According to DFT-PBE, ZrTaGe₂ (Pmmm) has an E_f of -0.31 eV atom⁻¹.
According to PET-OMAD-S (machine-learned potential), MgSbBiS (P4/nmm) (at 3 GPa) has a volume of 23.4 Å^3/atom.
At the DFT-r2SCAN level, TaVO₅ (Pm) (external pressure of 1.5 GPa) (remark: doubtful) shows a shortest O–neighbor distance in the first coordination shell of 1.661 Å and a maximum first-shell O–neighbour separation r_max of 2.152 Å.
According to DFT-PBEsol, cubic SnTiO₃ (Pm-3m) has a theoretical smallest valence-to-conduction band gap at the same k-point of 1.016 eV.
According to optB88-vdW, an isolated sheet of ZrHfS₂Se₂ has an electron affinity (EA) of 5.30 eV.
According to DFT (LDA), cubic perovskite PbSnO3 (Pm-3m) (remark: doubtful) has a volume of 13.2 Å^3/atom. Measurements on PbSnO3 (Fd-3m) find a volume of 15.39 Å³/atom (diffraction).
According to DFT-r2SCAN, KBiZr₂Se₆ (P4/mmm) (remark: doubtful) has an electronic density of states near the Fermi level (within about 0.2 eV) of 0.062 states/eV per atom.
According to PBE+D3(BJ), In₂SbBr (P-6m2) (external pressure of 1 GPa) has an electronic density of states near the Fermi level (within about 0.2 eV) of 0.337 states/eV per atom.
According to PET-OMat-S (machine-learned potential), TaMoC₂ (P4/mmm) has a VRH shear modulus G of 162.1 GPa, an isotropic Young's modulus in the Voigt–Reuss–Hill (VRH) scheme of 416.7 GPa, an elastic stiffness constant C11 of 538.0 GPa, an elastic stiffness constant C12 of 264.4 GPa, an elastic stiffness constant C13 of 168.6 GPa and an elastic stiffness constant C33 of 630.4 GPa.
According to GFN1-xTB (tight binding), alpha-silicon nitride (-1% uniaxial deformation along [11-20]) has a strain energy per atom of 0.865 meV per atom and a uniaxial stress (+ tensile, − compressive) of -2.430 GPa.
According to LAK, Sn3Ge5 (Pmm2) has an electronic density of states near the Fermi level (within about 0.2 eV) of 0.028 states/eV per atom.
According to PET-MAD-S 1.6 (machine-learned potential), PtHg2 (P4/mmm) (+1.5% uniaxial strain along [110]) (remark: without LO-TO splitting) has a highest-frequency Γ mode without LO–TO splitting of 163 cm⁻¹.